Simulation summary

| Formula | Symmetry | System | Functional | Remark | Result | expt. |
|---|---|---|---|---|---|---|
| Pt3Au2Cu | P-3m1 | -1% uniaxial strain along [1-100] | r2SCAN+SOC | - | N(E) within ~0.2 eV of EF 0.488 states/eV per atom | - |
| gold aluminum selenide (AuAlSe₂) | P4₂/m, no. 84 | - | PET-MAD-S 1.6 (machine-learned potential) | - | elastic constant C44 5.25 GPa; νH 0.283; aggregate compressional wave velocity VP 2.007 km s⁻¹; polycrystalline transverse sound velocity 1.104 km s⁻¹; ΘD (elastic) 119.5 K | - |
| HgAg₂SiS₂Se₂ | Fmm2, no. 42 | - | r2SCAN meta-GGA | without LO-TO splitting | maximum zone-center phonon frequency (no LO-TO splitting) 480 1/cm | - |
| tetragonal β-Bi₂O₃ | - | - | TASK | - | calculated band gap 2.85 eV | band gap 2.58 eV (β, indirect) |
| CaMoO4 | P4/nbm | - | vdW-DF3-opt2 | - | volume per atom 12.7 Å³ per atom | CaMoO4 (I41/a): volume 12.99 Å³/atom (298 K, diffraction) |
| sodium potassium hydride (Na₄KH₅) | R-3m, no. 166 | - | r2SCAN meta-GGA | - | volume per atom 15.3 Å³ per atom | - |
| Rb₂H₂Te | C2/c, no. 15 | - | r2SCAN meta-GGA | doubtful | harmonic mean of the directional hole effective masses 3.196 m0 | - |
| Bi₂Sc₆SbS₃ | C2/m, no. 12 | - | MACE-MPA-0 (machine-learned potential) | without LO-TO splitting | maximum zone-center phonon frequency (no LO-TO splitting) 284 1/cm | - |
| scandium aluminum nitride (Sc₄Al₃N₇) | R3m, no. 160 | - | r2SCAN meta-GGA | - | lowest optical phonon frequency at Γ (imaginary shown as negative) 100.1 1/cm; one-third of the trace of the high-frequency dielectric tensor 7.736; isotropically averaged refractive index n(λ → ∞) 2.781 | - |
| Cd4HgS4Te | I-4m2 | - | PET-MAD-S 1.6 (machine-learned potential) | - | compression modulus 53 GPa | - |
| ZrPd₂Zn intermetallic | P6₃/mmc, no. 194 | - | r2SCAN+rVV10 | - | volume per atom 16.8 Å³ per atom | - |
| Ta4Cr3 | I4/mmm | - | HSE06 hybrid DFT | - | lowest optical phonon frequency at Γ (imaginary shown as negative) -56.69 1/cm | - |
| Zr2CoNi | P21/m | at 4 GPa | DFT (PBEsol) | without LO-TO splitting | maximum zone-center phonon frequency (no LO-TO splitting) 236 1/cm | - |
| Na₂Cs₂OIBr | I4mm, no. 107 | - | rSCAN | doubtful: it includes the strain energy of another functional's geometry | formation enthalpy -1.57 eV per atom | - |
| RhZn₂In intermetallic | I-4m2, no. 119 | - | MACE-MPA-0 (machine-learned potential) | - | lowest optical phonon frequency at Γ (imaginary shown as negative) 91.97 1/cm | - |
| PdCu | R-3m | - | r2SCAN meta-GGA | - | ρ 10.52 g/cm³; average nearest-neighbor distance 2.631 Å; a 2.705 Å; lattice constant c 12.70 Å; minimum nearest-neighbour distance for Pd 2.631 Å | - |